{"compound": "TiBi", "space_group": "Pm-3m", "method": "HSE06", "computed band-gap energy [eV]": 0.00}
{"compound": "Hf6MoSi", "space_group": "Pm-3, no. 200", "method": "PBEsol", "average DOS within approximately ±0.2 eV of the Fermi level [states/eV per atom]": 1.565}
{"compound": "Cs5AuO2Se", "space_group": "P4/mmm", "system": "on the lattice of Cs5AuO2Te", "method": "r2SCAN", "remark": "doubtful", "mh* (harmonic average over directions) [m_e]": 1.978}
{"compound": "CuAgZnBr4", "space_group": "P1, no. 1", "system": "P1 site ordering, fraction of unlike pairs = 67%", "method": "LDA", "remark": "doubtful: it includes the strain energy of another functional's geometry", "formation energy from the elements [eV atom⁻¹]": -0.71}
{"compound": "Cu2HgSnS4", "space_group": "I-4", "measured": "Cu2HgSnS4 (tetragonal, I-42m): density = 5.66 g/cm³ (calculated from X-ray cell)", "method": "PBEsol", "crystal density [g cm⁻³]": 5.688, "average nearest-neighbor distance [Å]": 2.334, "lattice parameter along the a axis [Å]": 5.503, "unit-cell parameter c [Å]": 11.08, "average S-site bond length (4 nearest neighbors) [Å]": 2.394}
{"compound": "hexagonal diamond Si", "space_group": "P63/mmc", "system": "+2.25% shear strain between [0001] and [1-100]", "measured": "unstrained Si (phase not stated): smallest direct gap = 3.4 eV (4.2 K, at Γ point)", "method": "r2SCAN", "computed direct gap Eg,dir [eV]": 1.339}
{"compound": "corundum-type In2O3", "space_group": "R-3c", "system": "+4.5% shear strain between [1-100] and [11-20]", "measured": "unstrained In2O3 (Ia-3): electron mass = 0.3 m_e (crystalline)", "method": "BLYP", "CBM effective mass [m_e]": 0.10}
{"compound": "lanthanum yttriate", "space_group": "P-6m2, no. 187", "system": "biaxial ε∥ = -1.6%, (0001) plane", "method": "HSE06", "computed direct gap Eg,dir [eV]": 3.518, "mh* (harmonic average over directions) [m_e]": 1.519, "total energy per atom referenced to zero strain [meV per atom]": 7.764, "average in-plane stress (tensile positive) [GPa]": -3.657}
{"compound": "Pt4NiHg", "space_group": "P4/mmm", "method": "PBEsol", "S-wave velocity of the polycrystalline material [km s⁻¹]": 1.767, "θD from the mean sound velocity [K]": 240.9}
{"compound": "Nb3Ir4Ge4", "space_group": "Immm, no. 71", "method": "r2SCAN", "crystal density [g cm⁻³]": 12.68, "average nearest-neighbor distance [Å]": 2.494, "lattice parameter along the a axis [Å]": 3.954, "cell parameter along the b axis [Å]": 6.879, "unit-cell parameter c [Å]": 12.89, "average Ir-site bond length (10 nearest neighbors) [Å]": 2.719}
{"compound": "UFe2Si2", "space_group": "I4/mmm, no. 139", "system": "biaxial ε∥ = +1.5%, (001) plane", "measured": "unstrained UFe2Si2 (I4/mmm): a = 3.945 Å", "method": "PBEsol", "lattice parameter along the a axis [Å]": 3.962, "unit-cell parameter c [Å]": 9.065, "crystal density [g cm⁻³]": 9.472, "average nearest-neighbor distance [Å]": 2.407, "shortest bond length from U to its first coordination sphere [Å]": 3.010, "distance from U to its farthest first-shell neighbor [Å]": 3.347}
{"compound": "Ag5Cu3", "space_group": "I4mm, no. 107", "method": "HSE06", "average volume per atom [Å³/atom]": 15.6}